Q: What does revPBE give for BaCaO₆Zr₂ in Cmmm?
A: The calculated band gap is 3.18 eV.

Task: estimate the DFT (PBE) result for LaRh2As2 in P4/nmm.
Answer: calculated band gap 0.00 eV
As measured, it has a band gap of 0 eV (tetragonal CaBe2Ge2-type, metallic, no gap).

Task: estimate the hybrid DFT (HSE06) result for S₄SnTi in Pc ((001) in-plane biaxial strain of +1.2%) (remark: doubtful: the k-points may have missed a band edge, or a crossing of bands).
Answer: calculated band gap 0.57 eV

Task: estimate the DFT (PBE) result for O₈SiSn₃ in Immm ((001) in-plane biaxial strain of +0.75%).
Answer: calculated band gap 0.61 eV

Q: What does DFT (LDA) give for CGePb₂ in P6̄m2?
A: The calculated band gap is 0.00 eV.

Task: estimate the DFT (r2SCAN) result for BaSrHf2O6 in Fm-3m.
Answer: calculated band gap 4.25 eV

Q: What does PBE+D2 give for Te₂Zr in Pa3̄?
A: The calculated band gap is 0.00 eV.

Q: What does DFT (PBE) give for Sc2InN3 in Immm?
A: The calculated band gap is 1.16 eV.